Within r²SCAN, Hg4SnSe2Te3 in No. 160 is found to have an average volume per atom of 27.1 A^3/atom. Within MACE-MPA-0 (machine-learned potential), Ti3Ni2Cu intermetallic in No. 164 is found to have an average volume per atom of 14.0 A^3/atom. Within HSE, potassium gold zirconium telluride (K2Au2ZrTe4) in No. 21 is found to have an average volume per atom of 32.9 A^3/atom. Within GGA-PBEsol, CoPSe in No. 14 (at 6 GPa) is found to have an average volume per atom of 13.9 A^3/atom. Within PET-OMat-S (machine-learned potential), Sr4SbAsBr2 in No. 11 is found to have an average volume per atom of 36.1 A^3/atom. Within r²SCAN, Pd5AuSn3 intermetallic in No. 193 (at 5 GPa) is found to have an average volume per atom of 16.6 A^3/atom. Ti2Nb5 intermetallic in No. 12 was studied in HSE, where its average volume per atom equals 17.6 A^3/atom. Within r2SCAN+rVV10, 2H-SrNiO3 (at 3 GPa) is found to have an average volume per atom of 11.4 A^3/atom. Ga3AlPAs3 in No. 25 (uniaxially strained by -3% along [100]) was studied in PBEsol+D3(BJ), where its average volume per atom equals 21.5 A^3/atom. Nb3Te5 in P1 was studied in r²SCAN, where its average volume per atom equals 25.9 A^3/atom. C5FeO5 in No. 15 ((100) biaxial strain, ε = -2.4%) was studied in HSE06+D3, where its average volume per atom equals 15.4 A^3/atom. As measured, unstrained C5FeO5 (C2/c) has a volume of 16.01 Å³/atom (diffraction). Within r²SCAN, Y3In5 in Cmmm is found to have an average volume per atom of 25.6 A^3/atom. Within EAM (force field), Co4Ag3 in R-3m (-0.75% uniaxial strain along [11-20]) is found to have an average volume per atom of 13.8 A^3/atom. barium nickel palladium antimonide (Ba2Ni2Pd2Sb3) in No. 119 was studied in vdW-DF2, where its average volume per atom equals 27.7 A^3/atom. C10H2I2O2S2 in P21/c was studied in CHGNet 0.3.0+D3(BJ) (machine-learned potential), where its average volume per atom equals 15.3 A^3/atom. As measured, it has a volume of 16.37 Å³/atom (93 K, diffraction). Within r2SCAN+rVV10, manganese palladium platinum oxide (MnPdPtO6) in No. 163 is found to have an average volume per atom of 11.0 A^3/atom. Mn2GeCl6 in C2/m was studied in rVV10, where its average volume per atom equals 23.9 A^3/atom. iridium silicide (Ir3Si) in No. 140 ((110) biaxial strain, ε = -3%) was studied in PET-MAD-S 1.6 (machine-learned potential), where its average volume per atom equals 13.2 A^3/atom. Within PET-OMat-S (machine-learned potential), Mn3Fe3PtCo in P4mm is found to have an average volume per atom of 11.9 A^3/atom. molybdenum titanium selenide (MoTiSe4) in No. 65 was studied in LDA, where its average volume per atom equals 21.4 A^3/atom. VNi intermetallic in No. 221 was studied in GGA-PBEsol, where its average volume per atom equals 11.9 A^3/atom. Ti6NiAl intermetallic in No. 200 was studied in GGA-PBEsol, where its average volume per atom equals 15.3 A^3/atom. Within PET-MAD-S 1.6 (machine-learned potential), Cd6SSe2Te3 in C2/m is found to have an average volume per atom of 25.0 A^3/atom. MgHf2Pt4Zn intermetallic in No. 166 was studied in MACE-MPA-0 (machine-learned potential), where its average volume per atom equals 16.9 A^3/atom.